DFT results

Mg31BeSe31S (#8) by HSEsol → cell volume per atom 25.5 Å³ per atom
Zn16ReP7N24 (P1) by r2SCANh → cell volume per atom 10.6 Å³ per atom
ScHfPt2 (#225) by r²SCAN → cell volume per atom 18.0 Å³ per atom
MgPt (P63/mmc) by r²SCAN → cell volume per atom 18.8 Å³ per atom
Sc13Ge16 (#63) by r²SCAN → cell volume per atom 18.9 Å³ per atom
Ga2SnO4 (#40) by r²SCAN → cell volume per atom 14.9 Å³ per atom
Na2FeS3 (#4) by r²SCAN → cell volume per atom 21.7 Å³ per atom
RbHf4N5 (#166) by r2SCAN+rVV10 → cell volume per atom 13.2 Å³ per atom
AlSi2S (P-3m1) by HSE → cell volume per atom 22.4 Å³ per atom
Fe7PtZr8F48 (#12) by r2SCAN+U → cell volume per atom 16.0 Å³ per atom
Li4CaCr3O12 (I-4) by r²SCAN → cell volume per atom 13.0 Å³ per atom
Sn7Ge3O20 (#65) by HSE → cell volume per atom 11.2 Å³ per atom
Ti2ZnSb3 (#12) by r²SCAN → cell volume per atom 21.8 Å³ per atom
Mg2Ir2Zn (#71) by r²SCAN → cell volume per atom 16.9 Å³ per atom
Pb3O4 (#135) by HSE → cell volume per atom 18.9 Å³ per atom [experiment: volume 18.20 Å³/atom (293 K, diffraction)]
Hf2CCl2 (#166) by rev-vdW-DF2 → cell volume per atom 17.8 Å³ per atom